crystal & space group & functional & remark & formation energy per atom [eV per atom] & observed \\
\hline
FePt2Ni & I4/mmm & RPA@PBEsol & doubtful: it includes the strain energy of another functional's geometry & -0.3 & - \\
Rb2TlCl5 & I4mm & DFT-LDA & - & -1.7 & - \\
Bi6GeTe3Se2 & C2/m & DFT-LDA & doubtful: it includes the strain energy of another functional's geometry & -0.1 & - \\
Ti$_3$C & Pnma, #62 & r2SCAN+rVV10 & - & -0.5 & - \\
NbIr$_2$Ge$_2$ & I4/mmm, #139 & rev-vdW-DF2 & doubtful: it includes the strain energy of another functional's geometry & 0.0 & - \\
PbNi$_7$ & Fm-3m, #225 & GGA-PBEsol & - & 0.1 & - \\
GaPd$_2$ & I4/mcm, #140 & mBEEF & - & -0.6 & GaPd2 (Pnma): formation enthalpy -193.2 kJ/mol (powder, direct synthesis calorimetry) \\
Hg$_2$BeMgTe$_4$ & P3m1, #156 & r2SCAN meta-GGA & - & -0.4 & - \\
InCu$_2$AgNi$_2$ & P-6m2, #187 & SevenNet-l3i5 (machine-learned potential) & - & 0.1 & - \\
Co2NiPd & P21/m & HSE06 hybrid DFT & doubtful: it includes the strain energy of another functional's geometry & -0.1 & - \\
ZrHf$_4$SSe$_9$ & P3m1, #156 & PET-OMat-S (machine-learned potential) & doubtful: it includes the strain energy of another functional's geometry & -1.4 & - \\
Ti3Al & Pm-3n & HSE06 hybrid DFT & - & -0.2 & Ti3Al (P63/mmc): formation enthalpy -100.4 kJ/mol (300 K) \\
MnPtTe & R3m & OFR2 & doubtful: it includes the strain energy of another functional's geometry & -0.3 & - \\
Al$_5$Nb & R32, #155 & LAK & doubtful: it includes the strain energy of another functional's geometry & -0.3 & - \\
RuSc$_4$ & R-3m, #166 & DFT-LDA & doubtful: it includes the strain energy of another functional's geometry & -0.2 & - \\
Hf2Ni3Cu3 & R32 & RPA@r2SCAN & - & -0.3 & - \\